{"formula": "1T-palladium ditelluride", "case": "under uniaxial strain of -2% in the [1-100] direction", "xc": "GGA-PBEsol", "volume [Å3/atom]": 24, "measured": "unstrained PdTe2 (P-3m1): volume = 23.90 Å³/atom (113 K, diffraction)"}
{"formula": "Co3Mn", "sg": "#221", "xc": "GGA-PBEsol", "remark": "doubtful", "unit-cell parameter a [angstrom]": 3.425, "density ρ [g/cm3]": 9.580, "avg. NN distance r_NN [angstrom]": 2.422, "minimum distance from Mn to its nearest neighbors [angstrom]": 2.422, "distance from manganese to the furthest atom in its first coordination sphere [angstrom]": 2.422}
{"formula": "Hf3ZrS5Se3", "sg": "Cm", "xc": "rev-vdW-DF2", "hole conductivity effective mass (directional harmonic mean) [m_e]": 0.283}
{"formula": "alpha-nickel(II) sulfide", "case": "under biaxial strain of +2.4% in the (11-20) plane, other dimensions fixed", "xc": "GGA-PBEsol", "lowest Γ-point phonon frequency excluding acoustic modes (imaginary reported as negative) [cm-1]": 67.61}
{"formula": "Sr2CrAs2O9", "sg": "#11", "xc": "PBE+U", "volume [Å3/atom]": 14}
{"formula": "Sn3Ge3N8", "sg": "#6", "xc": "r²SCAN", "calculated electronic band gap [eV]": 1.2}
{"formula": "chromium sulfide bromide (CrSBr)", "case": "isolated sheet, uniaxially strained in-plane by +2.4%, normal to a shortest lattice vector, remaining dimensions unchanged", "xc": "r²SCAN", "net magnetization [Bohr magnetons per atom]": 1.0}
{"formula": "Pd3Fe", "sg": "#221", "case": "using the Co3Fe cell parameters", "xc": "GGA-PBEsol", "bulk elastic modulus [GPa]": 675, "measured": "Pd3Fe (atomically ordered cubic (Cu3Au type), Pm-3m): bulk modulus = 183 GPa (high-pressure powder neutron diffraction)"}
{"formula": "In2Ga4ScAlS12", "sg": "#1", "xc": "GGA-PBEsol", "volume [Å3/atom]": 20}
{"formula": "cadmium tin nitride (CdSnN2)", "sg": "#115", "xc": "PET-OMat-S (machine-learned potential)", "modulus of rigidity (Hill average) [GPa]": 51.03, "VRH-averaged elastic modulus E [GPa]": 133.6, "elastic stiffness constant C11 [GPa]": 206.0, "elastic stiffness constant C12 [GPa]": 47.57, "elastic stiffness constant C13 [GPa]": 94.23, "elastic stiffness constant C33 [GPa]": 167.9}
{"formula": "TaWGe2Si2", "sg": "#12", "case": "+3% (010) biaxial strain", "xc": "GGA-PBEsol", "distance from silicon to the furthest atom in its first coordination sphere [angstrom]": 2.827, "lattice strain perpendicular to the (010) planes [%]": -2.401}
{"formula": "CoPdMn", "sg": "#107", "xc": "MACE-MPA-0 (machine-learned potential)", "remark": "not the ground state; doubtful: it relaxed to a cell whose proportions differ from the given one's by over 8%", "elastic stiffness constant C44 [GPa]": 94.89}